Simulation summary

[LAK] Nb₄B₂GeSe (space group P-6m2, hexagonal): density of states within about 0.2 eV of the Fermi energy = 0.357 states/eV per atom
[rVV10] Fe2MnPt (space group Fm-3m): density of states within about 0.2 eV of the Fermi energy = 1.145 states/eV per atom, mean Fermi velocity ⟨v_F⟩ = 2.404 10⁵ m/s, spin polarization near E_F = -7.04 %, maximum local spin moment = 2.885 μB
[HSE] Ta2CrMo (space group P4/mmm): density of states within about 0.2 eV of the Fermi energy = 0.729 states/eV per atom, mean Fermi velocity ⟨v_F⟩ = 6.211 10⁵ m/s
[r²SCAN] TiSe (space group Pnma, orthorhombic), [001] axis strained by +1.6%, remaining dimensions unchanged: density of states within about 0.2 eV of the Fermi energy = 0.529 states/eV per atom, strain energy E_s = 2.080 meV per atom, uniaxial stress (tension positive) = 2.643 GPa
[r²SCAN] ordered Hf₀.₅Ti₀.₅Ir₃ (space group Fm-3m, cubic): density of states within about 0.2 eV of the Fermi energy = 0.708 states/eV per atom
[HSE] Ag2CuAlSe4 (space group I-4), +3.6% uniaxial strain along [001]: density of states within about 0.2 eV of the Fermi energy = 0.610 states/eV per atom
[r²SCAN] ordered Cd₂PdGa₀.₅Al₀.₅ (space group P-6m2, hexagonal), -2.4% biaxial strain parallel to (0001): density of states within about 0.2 eV of the Fermi energy = 0.192 states/eV per atom, mean in-plane stress (negative in compression) = -5.668 GPa
[SCAN] Ti₂Co₄ZnAl (space group P4/mmm, tetragonal): density of states within about 0.2 eV of the Fermi energy = 0.499 states/eV per atom
[HSE12] Ta₂MnFeIr₂Al₂ (space group P-4m2, tetragonal): density of states within about 0.2 eV of the Fermi energy = 0.101 states/eV per atom, spin polarization near E_F = 96.46 %, maximum local spin moment = 1.884 μB
[BLYP] BaCuAsF (space group P4/nmm, tetragonal): density of states within about 0.2 eV of the Fermi energy = 0.362 states/eV per atom
[GGA-PBEsol] Ta₂Nb₅ (space group I4/mmm, tetragonal): density of states within about 0.2 eV of the Fermi energy = 1.437 states/eV per atom
[DFT-LDA] GaBi (space group P2/m, monoclinic): density of states within about 0.2 eV of the Fermi energy = 0.482 states/eV per atom, mean Fermi velocity ⟨v_F⟩ = 9.924 10⁵ m/s
[GGA-PBEsol] Ag₇Cu (space group R-3m, rhombohedral), -1% biaxial strain parallel to (0001): density of states within about 0.2 eV of the Fermi energy = 0.262 states/eV per atom, mean in-plane stress (negative in compression) = -2.132 GPa
[AM05] ordered CdW₀.₅Mo₀.₅N₂ (space group P-6m2, hexagonal): density of states within about 0.2 eV of the Fermi energy = 0.121 states/eV per atom
[HSE12+SOC] Ti₂MnRh₂AuGa₂ (space group P-4m2, tetragonal), at the lattice parameters of Ti₂MnRh₂CuGa₂: density of states within about 0.2 eV of the Fermi energy = 0.219 states/eV per atom
[vdW-DF2] orthorhombic NiGe (space group Pnma), +0.75% shear strain between [010] and [100]: density of states within about 0.2 eV of the Fermi energy = 0.324 states/eV per atom
[TPSS] Fe3Ge (space group Pm-3m), +1% biaxial strain in the (001) plane: density of states within about 0.2 eV of the Fermi energy = 0.771 states/eV per atom, mean Fermi velocity ⟨v_F⟩ = 2.793 10⁵ m/s, spin polarization near E_F = -21.56 %, maximum local spin moment = 2.310 μB [observed: unstrained Fe3Ge (Pm-3m): ordered moment 2.2 μB (for Fe, magnetization and Mossbauer spectroscopy)]
[r²SCAN] TaNbN2 (space group Pmma): density of states within about 0.2 eV of the Fermi energy = 0.168 states/eV per atom
[r²SCAN] Ti₅In₂ (space group C2/m, monoclinic), [001] axis strained by -3%, remaining dimensions unchanged: density of states within about 0.2 eV of the Fermi energy = 0.872 states/eV per atom, strain energy E_s = 10.53 meV per atom, uniaxial stress (tension positive) = -5.746 GPa
[HSE] B20 PtAl (space group P213): density of states within about 0.2 eV of the Fermi energy = 0.160 states/eV per atom
[BLYP] alpha-As, [11-20] axis strained by +4.5%, remaining dimensions unchanged (remark: doubtful: the k-mesh, or the interpolation on it, may be too coarse): density of states within about 0.2 eV of the Fermi energy = 0.095 states/eV per atom
[DFT-LDA] In₄Bi (space group P-3m1, trigonal), under +1.2% shear between [0001] and [11-20]: density of states within about 0.2 eV of the Fermi energy = 0.395 states/eV per atom, strain energy E_s = 0.129 meV per atom, shear stress = 0.135 GPa
[LDA+SOC] Au2ClF3 (space group C2): density of states within about 0.2 eV of the Fermi energy = 0.294 states/eV per atom
[v2-sregTM] NbSnPtTe₆ (space group R3, rhombohedral), +1% biaxial strain parallel to (0001) (remark: doubtful): density of states within about 0.2 eV of the Fermi energy = 0.463 states/eV per atom